SnGe in R3m, under biaxial strain of +1% in the (0001) plane
functional: MACE-MPA-0 (machine-learned potential)
volume per atom: 30 Å³ per atom

SiC in Pmma
functional: RPBE
volume per atom: 11 Å³ per atom
lab value: SiC (R3m): volume 10.33 Å³/atom (diffraction)

Ca3CSe in Pm-3m
functional: PBEsol+D3(BJ)
volume per atom: 22 Å³ per atom

β-quartz GeO2 in P6222
functional: r2SCAN meta-GGA
volume per atom: 16 Å³ per atom
lab value: GeO2 (P42/mnm): volume 9.22 Å³/atom (diffraction)

InGa4AlAs6 in P3m1
functional: GFN1-xTB (tight binding)
volume per atom: 24 Å³ per atom

CaZn3O4 in I-42m
functional: r2SCAN meta-GGA
volume per atom: 13 Å³ per atom

W4S7Te in P3m1
functional: GFN1-xTB (tight binding)
volume per atom: 17 Å³ per atom

CsW2N6 in Fd-3m
functional: PET-OMAD-S (machine-learned potential)
volume per atom: 17 Å³ per atom

Ga8TeSe7 in P3m1, under biaxial strain of -2.4% in the (0001) plane
functional: PET-OMat-S+D3(BJ) (machine-learned potential)
volume per atom: 24 Å³ per atom

InGaAl2P4 in P3m1, ordering with P3m1 symmetry, 20% of pairs unlike
functional: GFN1-xTB (tight binding)
volume per atom: 23 Å³ per atom

Bi4Te3SSe2 in Pm, -1% [001] uniaxial strain
functional: PBE+D3(BJ)
volume per atom: 30 Å³ per atom

Zn5S3Te2 in R3m
functional: DFT (PBEsol)
volume per atom: 23 Å³ per atom

rock-salt PbTe
functional: PET-MAD-S 1.6 (machine-learned potential)
volume per atom: 35 Å³ per atom
lab value: volume 33.60 Å³/atom (diffraction)

CsCl-type TiFe
functional: DFT (PBEsol)
volume per atom: 12 Å³ per atom
lab value: volume 13.18 Å³/atom (diffraction)

PbHfN2 in P4/nmm
functional: r2SCAN meta-GGA
volume per atom: 16 Å³ per atom

Ta4S3Se5 in Pm, under biaxial strain of -0.5% in the (001) plane
functional: PBE+D3(BJ)
volume per atom: 20 Å³ per atom